WSSe, point defect Bi_S in a sheet, 1-in-12 replacement by PBE → largest atomic spin magnetic moment 0.147 μB
A15 triniobium tin (space group Pm-3n, No. 223) by r2SCAN → near-Fermi-level density of states (DOS, window half-width ≈ 0.4 eV) 1.107 states/eV per atom
W₂MoS₃Se₃ (space group Cm, No. 8), freestanding sheet, 2-layer by PBE+D3(BJ) (remark: doubtful) → effective mass of electrons 0.68 m_e
HfNbSe₄ (space group P2/m, No. 10) by PET-OMAD-S (machine-learned potential) (remark: doubtful: it includes the strain energy of another functional's geometry) → enthalpy of formation -1.06 eV per atom
Cd₃SSe₂ (space group Cm, No. 8), point defect V_Cd⁰ (site 6 of 6), 36-atom supercell by PBEsol (remark: doubtful: the moment doesn't fit the electron count, so bands are partly filled on this k-mesh) → calculated largest energy gap near the Fermi level 0.830 eV, calculated E_gap (HOMO-LUMO) 0.000 eV
niobium diarsenide (NbAs₂) (space group C2/m, No. 12), (100) facet, 8.1 Å slab by revPBE → work function φ 4.30 eV
lithium nitride hydride (Li₄NH) (space group I4₁/a, No. 88), (110) facet, 3.4 Å slab by LAK → CBM depth below vacuum 1.59 eV
Nb₂CN (space group P-3m1, No. 164), point defect C_N⁰, 36-atom supercell by PBEsol → near-Fermi-level density of states (DOS, window half-width ≈ 0.4 eV) 0.411 states/eV per atom
molybdenum mononitride (MoN) (space group P6₃/mmc, No. 194), (10-10) facet, 7.4 Å slab by PBEsol → near-Fermi-level density of states (DOS, window half-width ≈ 0.2 eV) 0.603 states/eV per atom
LiPSe2 (space group C2/m) by PBEsol → calculated bandgap 0.00 eV
GeSi3O8 (space group Pmmm), Cl substituting for O (site 4 of 4), 4.17% Cl by PBE → a-axis length 2.791 angstrom, lattice parameter b 6.293 angstrom, lattice parameter c 6.147 angstrom, average distance from the dopant site to its 3 nearest neighbors 2.150 angstrom, ΔV_atom/V_atom 6.303 %
Mg5ZnO6 (space group C2/m), neutral Mg vacancy (site 2 of 3), 36-atom cell by PBE → mean radial shift ⟨Δr⟩ of the defect's first neighbours (negative if inward) 0.141 angstrom, largest displacement of a host atom 0.183 angstrom
CeRh2P2 (space group P4/nmm), (100) surface, 6.2 Å film by PBEsol → surface energy per unit area 1.52 J/m²
tungsten disulfide (WS₂), point defect As_S in a sheet, 1-in-24 replacement by r2SCAN (remark: doubtful) → substitution energy E_sub 2.28 eV
Cd₄Zn₂S₅Se (space group P1, No. 1), point defect Hᵢ⁰, relative to the pure elements, supercell of 24 atoms by rev-vdW-DF2 (remark: doubtful: it includes the strain energy of another functional's geometry) → E_f 1.85 eV
rubidium hexafluoroantimonate (RbSbF₆) (space group R-3, No. 148), (11-20) facet, 15.5 Å slab by LDA → CBM depth below vacuum 5.02 eV
aluminum arsenide (AlAs) (space group C2/m, No. 12) by GFN1-xTB (tight binding) → average volume per atom 23.5 Å3/atom [measured: AlAs (F-43m): volume = 22.67 Å³/atom (diffraction)]
Fe3CoNi8 (space group Pmmm), Al substituting for Ni (site 2 of 5), 12.5% Al by PBE → near-Fermi-level density of states (DOS, window half-width ≈ 0.4 eV) 0.898 states/eV per atom, spin polarisation near the Fermi level -52.60 %, largest atomic spin magnetic moment 2.839 μB
Fe3Sn (space group Fm-3m), (110) surface, 6.3 Å film by RPBE (remark: doubtful: it includes the strain energy of another functional's geometry) → surface energy per unit area 1.55 J/m²
γ-molybdenum monocarbide by r2SCAN+rVV10+SOC → near-Fermi-level density of states (DOS, window half-width ≈ 0.4 eV) 0.208 states/eV per atom
4Hb-tantalum diselenide, freestanding sheet, 1-layer slab by r2SCAN+D3(BJ) → ⟨d_NN⟩ 2.594 angstrom, separation of the outermost nuclei along the surface normal 3.258 angstrom, a-axis length 3.497 angstrom
Hf₃SnGe₂Si₂O₁₆ (space group P1, No. 1) by PBE (remark: doubtful: it includes the strain energy of another functional's geometry) → enthalpy of formation -2.35 eV per atom
trinickel tetrasulfide (Ni₃S₄) (space group I4₁/amd, No. 141), point defect Co_Ni (6-fold site), 1-in-12 replacement by PET-OMat-S (machine-learned potential) → substitution energy E_sub -0.37 eV
(11-20)-oriented Cs₂PtCl₃I₃ surface (space group R3m, No. 160), 8.0 Å slab by PBEsol → E_vac − E_VBM 5.75 eV
InGaAl2Se6 (space group R3) by PBE (remark: doubtful) → Hill-averaged shear modulus G_H 24.66 GPa, Young's modulus (Voigt–Reuss–Hill average) 65.77 GPa, polycrystalline Poisson's ratio ν (Hill average) 0.334, longitudinal wave velocity of the polycrystalline aggregate 4.359 km s⁻¹, v_t (polycrystal) 2.178 km s⁻¹, elastic Debye temperature θ_D 256.7 K
Zn2SSe (space group P3m1) by PET-OMAD-S (machine-learned potential) → enthalpy of formation -0.74 eV per atom
BaMg2, (10-10) film, about 11 Å thick, with In for the outermost Mg by r2SCAN → calculated bandgap 0.00 eV
CaIrO3 (space group Cmcm) by PBE → a-axis length 3.209 angstrom, lattice parameter b 9.854 angstrom, lattice parameter c 7.353 angstrom, D_calc 8.008 g/cm3, ⟨d_NN⟩ 2.087 angstrom, mean nearest-neighbour (NN) distance of calcium for a coordination number of 8 2.464 angstrom [measured: a = 3.147, b = 9.869, c = 7.302 Å (298 K, diffraction, on the paper's own axes)]
(11-20)-oriented Be₂YN₂Br surface (space group P-6m2, No. 187), 4.7 Å slab by r2SCAN (remark: doubtful: the cells may differ in a second way, such as a distortion that only some of them made, so their differences needn't come from the stated change) → CBM depth below vacuum 2.55 eV
Mo₃SeS₅, freestanding sheet by WC (remark: doubtful: it includes the strain energy of another functional's geometry) → E_mix (reference: MoS₂ and MoSe₂ sheets of the same type) -0.100 meV/atom
TiWN (space group P3m1, No. 156) by PBEsol → a-axis length 2.979 angstrom, lattice parameter c 4.654 angstrom
(010)-oriented Cd₃S₂Se surface (space group Imm2, No. 44), 12.6 Å slab by HSE06 → E_vac − E_VBM 6.37 eV